First-principles data

With DFT (r2SCAN), we obtain for orthorhombic BaSrTh₂Sc₄Pt₂Ge₂N₂ in #51 an incompressibility of 70 GPa.
Calculations on monoclinic Na₁₂Mg₂In₈Ge₂Se₅S₁₉ in #6 with DFT (r2SCAN) yield an incompressibility of 50 GPa.
Calculations on Zn3W3O8 in R-3m with DFT (r2SCAN) yield an incompressibility of 211 GPa.
Calculations on RbNbTeO6 in Imma with DFT (r2SCAN) yield an incompressibility of 124 GPa.
With r2SCAN+rVV10, we obtain for cubic BaHgTe₂ in #205 an incompressibility of 19 GPa.
Calculations on Fe5Ir4Al in Cmmm with DFT (r2SCAN) yield an incompressibility of 228 GPa.
Calculations on tetragonal KMg₁₂O₁₀F₅ in #123 with DFT (r2SCAN) yield an incompressibility of 127 GPa.
With DFT (r2SCAN), we obtain for BaPd2Cd2 in I4/mmm an incompressibility of 62 GPa.
Calculations on orthorhombic HfMoN₃ in #63 with DFT (r2SCAN) yield an incompressibility of 299 GPa.
With DFT (r2SCAN), we obtain for tetragonal Ti₄Ge₃Sb₅ in #111 an incompressibility of 102 GPa.
Calculations on Tl13Sb5O2 in P-1 with r2SCAN+rVV10 yield an incompressibility of 24 GPa.
With DFT (r2SCAN), we obtain for orthorhombic Ti₁₀Si₅Te₂ in #68 an incompressibility of 125 GPa.
Calculations on monoclinic NaGeSiN₃ in #9 with r2SCAN+rVV10 yield an incompressibility of 168 GPa.
Calculations on monoclinic scandium oxide in #12 with r2SCAN+rVV10 yield an incompressibility of 163 GPa. As measured, Sc2O3 (Ia-3) has a bulk modulus of 188 GPa (isothermal).
With DFT (r2SCAN), we obtain for hexagonal Cu₃Sc₂GaO₆ in #182 an incompressibility of 156 GPa.
With DFT (r2SCAN), we obtain for CsCl-type VRu (nonmagnetic calculation) an incompressibility of 272 GPa.
With DFT (r2SCAN), we obtain for monoclinic Se₈O₁₅ in #5 an incompressibility of 24 GPa.
With r2SCAN+rVV10, we obtain for Li2VF6 in C2/m an incompressibility of 44 GPa.
Calculations on tetragonal WIr₄Bi in #139 with DFT (r2SCAN) yield an incompressibility of 105 GPa.
Calculations on rhombohedral CsKSn₂O₃ in #166 with r2SCAN+rVV10 yield an incompressibility of 35 GPa.
With DFT (r2SCAN), we obtain for rhombohedral Pt₄Cu₃Au₁₂ in #146 an incompressibility of 174 GPa.
Calculations on cubic LuPt in #221 with DFT (r2SCAN) yield an incompressibility of 137 GPa.
With r2SCAN+U, we obtain for orthorhombic cesium ferrate in #62 an incompressibility of 26 GPa.
With DFT (r2SCAN), we obtain for Ca3La3RuPd5Sn3 in Amm2 an incompressibility of 71 GPa.
With r2SCAN+rVV10, we obtain for paraelectric LiNbO3 in R-3c an incompressibility of 164 GPa. In the lab, LiNbO3 (trigonal, R3c) shows a bulk modulus of 114.9 GPa (single crystal, 293 K, Hill average of single-crystal constants, adiabatic, resonance).
With r2SCAN+U, we obtain for layered Li2MnO3 in C2/m an incompressibility of 127 GPa.
With DFT (r2SCAN), we obtain for trigonal Zr₄Al₂C₅ in #164 an incompressibility of 198 GPa.
With DFT (r2SCAN), we obtain for tau1-Fe₃Al₃Si₂ an incompressibility of 136 GPa.
Calculations on tetragonal Co₆AlGe in #123 with DFT (r2SCAN) yield an incompressibility of 196 GPa.
With DFT (r2SCAN), we obtain for tetragonal ditungsten boride in #87 an incompressibility of 347 GPa.
Calculations on tetragonal MgHg₄Te₅ in #119 with r2SCAN+rVV10 yield an incompressibility of 42 GPa.
With DFT (PBEsol), we obtain for trigonal Rh₂WO₆ in #162 an incompressibility of 270 GPa.